| Compound | Symmetry | Case | Functional | Remark | Result | expt. |
|---|---|---|---|---|---|---|
| Ta2NbB4 | Immm | on the lattice of Ta2VB4 | r2SCAN | - | mean density of states in a window of roughly ±0.2 eV centred on E_F 0.244 states/eV per atom | - |
| cubic SnCoGe | F-43m, #216 | - | LDA | doubtful | mean magnitude of the group velocity on the Fermi surface 6.048 10⁵ m/s | - |
| Si2Ge3C | Imm2 | - | HSE06 | doubtful | calculated direct gap E_g,dir 0.643 eV | - |
| Ge4S7O | Cm | - | BEEF-vdW | - | formation energy from the elements -0.33 eV atom⁻¹ | - |
| orthorhombic Cs₃H₂F | Immm, #71 | - | SevenNet-l3i5 (machine-learned potential) | without LO-TO splitting | highest Γ-point phonon frequency 549 cm^-1 | - |
| cubic Ba₂TiPbO₆ | Fm-3m, #225 | - | mBEEF | doubtful | direction-averaged hole mass m_h (harmonic mean) 1.306 m₀ | - |
| monoclinic BiSb₃S₄Te₂ | Pm, #6 | - | r2SCAN+D3(BJ) | - | atomic volume 27.9 Å3/atom | - |
| triclinic Cs₂Bi₂O₅ | P1, #1 | [100] axis strained uniaxially by -1.5% | GW (G0W0@PBEsol) | - | calculated VBM–CBM gap 2.74 eV | - |
| orthorhombic La₅SbP₄ | Immm, #71 | - | MACE-MPA-0 (machine-learned potential) | without LO-TO splitting | highest Γ-point phonon frequency 249 cm^-1 | - |
| cubic BaPt₄Mg | F-43m, #216 | - | MS-PBEl | - | mean density of states in a window of roughly ±0.2 eV centred on E_F 0.804 states/eV per atom | - |
| hexagonal PtS₂ (platinum disulfide) | P6₃mc, #186 | cell parameters taken from SnS₂ | HSE06+D3(BJ) | - | calculated direct gap E_g,dir 1.989 eV | - |
| orthorhombic RhCu₂Al₄ | Cmmm, #65 | - | r2SCAN | - | incompressibility 141 GPa | - |
| Mo2SSe3 | C2/m | - | PET-OMat-S (machine-learned potential) | doubtful: it includes the strain energy of another functional's geometry | formation energy from the elements -0.48 eV atom⁻¹ | - |
| tetragonal MnAgZnIn | P4mm, #99 | - | LDA | - | mean magnitude of the group velocity on the Fermi surface 4.644 10⁵ m/s; largest single-site spin moment (m_max) 3.585 μB | - |
| TiAuIn | F-43m | +1% biaxial strain in the (001) plane | PBEsol | - | calculated VBM–CBM gap 0.38 eV | - |
| cubic perovskite potassium tantalate | - | P4mm starting geometry | PBEsol | without LO-TO splitting | highest Γ-point phonon frequency 533 cm^-1 | highest zone-centre phonon 543 cm⁻¹ (powder, 300 K, infrared reflectivity) |
| PtAg5 | P4/mmm | - | EAM (force field) | - | atomic volume 16.4 Å3/atom | - |
| Cd2HgSeTe2 | C2 | - | HSE06 | - | calculated direct gap E_g,dir 1.224 eV | - |
| monoclinic SnHfSSe₃ | Cm, #8 | - | r2SCAN+D3(BJ) | - | atomic volume 24.9 Å3/atom | - |
| tetragonal Ag₄CuAu₃As₄ | I-42m, #121 | - | PBEsol | without LO-TO splitting | highest Γ-point phonon frequency 196 cm^-1 | - |
| YPd2As2 | P-3m1 | - | HSE06 | - | formation energy from the elements -0.95 eV atom⁻¹ | - |
| tetragonal MnFeNi₄Cu₂N₂ | I4/mmm, #139 | - | r2SCAN | not the ground state | magnetic moment per atom 0.73 μ_B/atom | - |
| cubic MgHfPd₂ | Fm-3m, #225 | under biaxial strain of +2% in the (111) plane | PBEsol | - | mean density of states in a window of roughly ±0.2 eV centred on E_F 0.577 states/eV per atom; mean magnitude of the group velocity on the Fermi surface 5.996 10⁵ m/s; total energy per atom referenced to zero strain 9.131 meV atom⁻¹; mean in-plane stress σ_∥ (positive = tensile) 4.330 GPa | - |
| FeGa | P6/mmm | - | vdW-DF-cx | - | formation energy from the elements -0.12 eV atom⁻¹ | - |
| tetragonal RbKCa₂Sb₂ | P4mm, #99 | - | PBEsol | - | incompressibility 20 GPa | - |
| Ir2Al3 | I4/mmm | - | BEEF-vdW | - | ρ × λ parallel to the c axis 49.65 10⁻¹⁶ Ω m² | - |
| orthorhombic ScIrGa₂ | Cmcm, #63 | [010] axis strained uniaxially by +3% | PBEsol | - | atomic volume 16.5 Å3/atom | - |
| orthorhombic Mg₃Ni₂Cu | Cmmm, #65 | - | HSE06 | - | calculated VBM–CBM gap 0.00 eV | - |
| ZnRh2In | Fm-3m | - | HSE06 | without LO-TO splitting | highest Γ-point phonon frequency 207 cm^-1 | - |
| trigonal W₂HfSi₂C₅ | P3m1, #156 | - | optB88-vdW | - | atomic volume 12.6 Å3/atom | - |
| tetragonal PdNi₂Zn₃ | P4/mmm, #123 | - | r2SCAN | - | mean density of states in a window of roughly ±0.4 eV centred on E_F 0.350 states/eV per atom | - |
| hexagonal SrHOI | P6₃mc, #186 | - | LDA | - | θ_D^el 218.7 K | - |